{"compound": "Al₆Cu₂PtMn₃", "space_group": "No. 10", "system": "external pressure of 4.5 GPa", "method": "LDA", "theoretical band gap [eV]": 0.00}
{"compound": "zeta′-SnAu₅", "method": "vdW-DF2", "volume per atom [Å³ per atom]": 21.5, "experiment": "volume 17.88 Å³/atom (diffraction)"}
{"compound": "PbSc2ZrO6", "space_group": "R32", "system": "at 16 GPa", "method": "PBE", "theoretical band gap [eV]": 2.05}
{"compound": "Ge₃Si₃N₈", "space_group": "No. 174", "system": "(0001)-plane biaxial strain: +3%", "method": "PBE", "theoretical minimum vertical band gap [eV]": 2.508}
{"compound": "MgZnO2", "space_group": "R3m", "system": "+3% biaxial strain in the (0001) plane", "method": "PBE", "low-frequency dielectric constant": 8.6}
{"compound": "Pb₂SiC", "space_group": "No. 8", "method": "MACE-MPA-0 (machine-learned potential)", "remark": "without LO-TO splitting", "highest optical phonon frequency at Γ [cm^-1]": 587}
{"compound": "AlInSc₂O₆", "space_group": "No. 146", "method": "HSE06", "theoretical minimum vertical band gap [eV]": 5.647}
{"compound": "GaInO₃", "space_group": "No. 12", "system": "external pressure of 16 GPa", "method": "PBE", "theoretical band gap [eV]": 1.83, "experiment": "GaInO3 (β-Ga2O3 type, C2/m) at ambient pressure: band gap 3.3 eV (approximate)"}
{"compound": "Sn₂GePb", "space_group": "No. 156", "method": "PBEsol", "crystal density [g/cm^3]": 6.517, "mean nearest-neighbor separation [Å]": 2.752, "unit-cell edge length a [Å]": 4.499, "c-axis length [Å]": 7.520, "mean Pb-site bond distance (CN = 4) [Å]": 2.813}
{"compound": "rock-salt SnTe", "method": "r²SCAN", "remark": "doubtful: the gap is so narrow that the bands may be crossed or inverted", "theoretical minimum vertical band gap [eV]": 0.129, "experiment": "band gap 0.3 eV (NaCl type)"}
{"compound": "Li₂Ta", "space_group": "No. 65", "method": "MACE-MPA-0 (machine-learned potential)", "min. optical phonon freq. at Γ (imag. as negative) [cm^-1]": -104.7}
{"compound": "SnMn₃", "space_group": "No. 194", "system": "(0001)-plane biaxial strain: +1%", "method": "LAK", "net spin moment [μB per atom]": 2.36}
{"compound": "WTa₂N₃", "space_group": "No. 143", "method": "MS2", "remark": "doubtful: it includes the strain energy of another functional's geometry", "formation energy [eV/atom]": -0.80}
{"compound": "ZrHfCaSrO₆", "space_group": "No. 216", "system": "external pressure of 12 GPa", "method": "r²SCAN+rVV10", "remark": "doubtful", "hole effective mass (harmonic mean over directions) [m_0]": 1.209}
{"compound": "BiAu₂Ag", "space_group": "No. 216", "method": "PBE+D3(BJ)", "volume per atom [Å³ per atom]": 20.2}
{"compound": "MoTiSi₄", "space_group": "No. 38", "method": "PBEsol", "electronic density of states near the Fermi level (within about 0.2 eV) [states/eV per atom]": 0.616}
{"compound": "CaMg2As2", "space_group": "P-3m1", "system": "-0.8% biaxial strain in the (0001) plane", "method": "PET-OMat-S+D3(BJ) (machine-learned potential)", "remark": "without LO-TO splitting", "highest optical phonon frequency at Γ [cm^-1]": 293}
{"compound": "La2IrCuSb4", "space_group": "P-4m2", "method": "PET-OMat-S (machine-learned potential)", "volume per atom [Å³ per atom]": 25.4}
{"compound": "V2SSe2", "space_group": "P-3m1", "system": "at 0.5 GPa", "method": "PBE+D3(BJ)", "change in cell volume [%]": -3.178}
{"compound": "MoWC", "space_group": "No. 156", "system": "-1.5% axial strain in the [11̄00] direction", "method": "MS2", "electronic density of states near the Fermi level (within about 0.2 eV) [states/eV per atom]": 0.468, "mean Fermi speed [10⁵ m/s]": 6.604}
{"compound": "Mg₂Sb₂O₇", "space_group": "No. 12", "method": "PBEsol", "hole effective mass (harmonic mean over directions) [m_0]": 4.091}
{"compound": "B1 LaTe", "method": "PBE", "electronic density of states near the Fermi level (within about 0.2 eV) [states/eV per atom]": 0.727, "mean Fermi speed [10⁵ m/s]": 6.134, "direction-averaged Drude plasma frequency [eV]": 4.799, "product of resistivity and electron mean free path, averaged over directions [10⁻¹⁶ Ω m²]": 13.93}
{"compound": "BiSb₅Te₉", "system": "2D form, uniaxial strain εxx = +1%, x ∥ shortest lattice vector", "method": "PBE", "resulting in-plane strain in the transverse direction [%]": -0.238}
{"compound": "WZrSnSe₆", "space_group": "No. 156", "system": "external pressure of 4 GPa", "method": "SCAN", "electronic density of states near the Fermi level (within about 0.2 eV) [states/eV per atom]": 0.210}
{"compound": "B₅N₃Sb₂", "space_group": "No. 160", "method": "PBEsol", "formation energy [eV/atom]": 0.22}
{"compound": "AuSbSeTe", "space_group": "No. 156", "method": "PBE", "remark": "without LO-TO splitting", "highest optical phonon frequency at Γ [cm^-1]": 134}
{"compound": "Al₂NaAs₂", "space_group": "No. 166", "method": "rev-vdW-DF2", "electronic density of states near the Fermi level (within about 0.2 eV) [states/eV per atom]": 0.193, "direction-averaged Drude plasma frequency [eV]": 3.083, "Drude plasma frequency for light polarized in the basal plane [eV]": 3.585, "free-carrier plasma energy in the c direction [eV]": 1.671, "product of resistivity and electron mean free path, averaged over directions [10⁻¹⁶ Ω m²]": 35.25, "ab-plane ρ × λ [10⁻¹⁶ Ω m²]": 26.13}
{"compound": "gupeiite (Fe₃Si)", "method": "PBE", "remark": "without LO-TO splitting", "highest optical phonon frequency at Γ [cm^-1]": 334}
{"compound": "cubic perovskite TaAgO₃", "method": "GW (G0W0@PBE)", "theoretical band gap [eV]": 2.59}
{"compound": "InKSe₂", "space_group": "No. 122", "system": "(001)-plane biaxial strain: -2%", "method": "PBE", "electron effective mass [m_0]": 0.29}
{"compound": "Na3AlGeSe", "space_group": "Ima2", "method": "SevenNet-0+D3(BJ) (machine-learned potential)", "Voigt–Reuss–Hill shear modulus [GPa]": 8.56, "VRH Young's modulus [GPa]": 22.73, "Poisson's ratio (Voigt–Reuss–Hill average)": 0.327, "polycrystalline longitudinal sound velocity [km/s]": 3.431, "shear sound speed (polycrystalline) [km/s]": 1.740, "θD^el [K]": 200.7}
{"compound": "MnCo", "space_group": "No. 221", "method": "WC", "net spin moment [μB per atom]": 2.02}